[DFT-LDA] AgSn (R3̄m): DOS near E_F (about ±0.2 eV) = 0.317 states/eV per atom, mean carrier speed at the Fermi energy = 13.08 10⁵ m/s, total energy with respect to the CsCl structure type = -60.51 meV per atom
[rVV10] C18H10F3NO6S4 (P-1), at 3 GPa: length of lattice vector a = 7.660 Å, cell parameter along the b axis = 7.534 Å, lattice constant c = 16.03 Å, calculated density = 2.058 g/cm3, average nearest-neighbor distance ⟨d_NN⟩ = 1.277 Å, shortest bond length from O to its first coordination sphere = 1.223 Å [experiment: C18H10F3NO6S4 (P-1): a = 7.893, b = 8.096, c = 16.569 Å (single crystal, 300 K, single-crystal X-ray diffraction, on the paper's own axes)]
[DFT-LDA] CaZnTeSO₈ (P3m1) (remark: doubtful: it includes the strain energy of another functional's geometry): ΔE_f = -1.8 eV atom⁻¹
[r2SCAN-L] YbCuGe (P63/mmc): DOS near E_F (about ±0.2 eV) = 0.472 states/eV per atom
[GGA-PBEsol] CoPt₂Ni₉ (P4/mmm): mean atomic volume = 11 Å^3/atom
[r²SCAN] Cr₄Ru (I4/m), -3% biaxial strain parallel to (100), zero out-of-plane strain: average nearest-neighbor distance ⟨d_NN⟩ = 2.382 Å, shortest bond length from Ru to its first coordination sphere = 2.492 Å, largest Ru–ligand distance in the first coordination shell = 2.762 Å
[HSE] Zn₂SnPbAs₄ (Ama2), same cell size and shape as Zn₂SnGeAs₄: calculated band-gap energy = 0.0 eV
[DFT-LDA] MgZrBi (P4/nmm) (remark: doubtful: it includes the strain energy of another functional's geometry): ΔE_f = -0.4 eV atom⁻¹